DFT results

compound; symmetry; case; lab value; method; remark; E_f [eV atom⁻¹]
ZrW₂N₃; I4/mmm; -; -; PBE; -; -0.39
Pd2Si; Fm-3m; -; Pd2Si (P-62m): formation enthalpy = -240.2 kJ/mol, or -0.8297 eV/atom; PET-OMat-S (machine-learned potential); -; -0.64
pyrite-type ZnSe2; Pa-3; -; -; PET-MAD-S 1.6 (machine-learned potential); doubtful: it includes the strain energy of another functional's geometry; -0.44
TaNbP2; Pmm2; Pmm2 order with 25% unlike pairs; -; LAK; doubtful: it includes the strain energy of another functional's geometry; -0.99
Ag3Cu2NiSn2; Pmm2; -; -; LDA; doubtful: it includes the strain energy of another functional's geometry; 0.04
LiYSeTe; P3m1; -; -; PBE; -; -1.49
TiNbRu₂; P4/mmm; -; -; r2SCAN+SOC; doubtful: it includes the strain energy of another functional's geometry; -0.55
B2 ScAg; Pm3̄m; -; formation enthalpy = -52.5 kJ/mol; PBEsol; -; -0.30
Sn₂Zn₃O₅; Imm2; -; -; PBE; -; -1.17
HfNbC₂; Fmmm; -; -; PET-OMat-S (machine-learned potential); -; -0.79
CaHF; F4̄3m; -; -; PET-MAD-S 1.6 (machine-learned potential); -; -2.44
CaScBiTe2Se2; P2/m; -; -; PBEsol; -; -1.10
TaSnS₈; P422; -; -; PBEsol; doubtful: it includes the strain energy of another functional's geometry; -0.36
ordered Ga₀.₅Al₀.₅N; P3m1; -; -; PET-OMAD-S (machine-learned potential); -; -1.05
NaBiSeTe; R3m; -; -; WC; doubtful: it includes the strain energy of another functional's geometry; -0.61
ZnO; P4₂/mnm; -; ZnO (P63mc): formation enthalpy = -85 kcal/mol (298 K); PBE; -; -1.41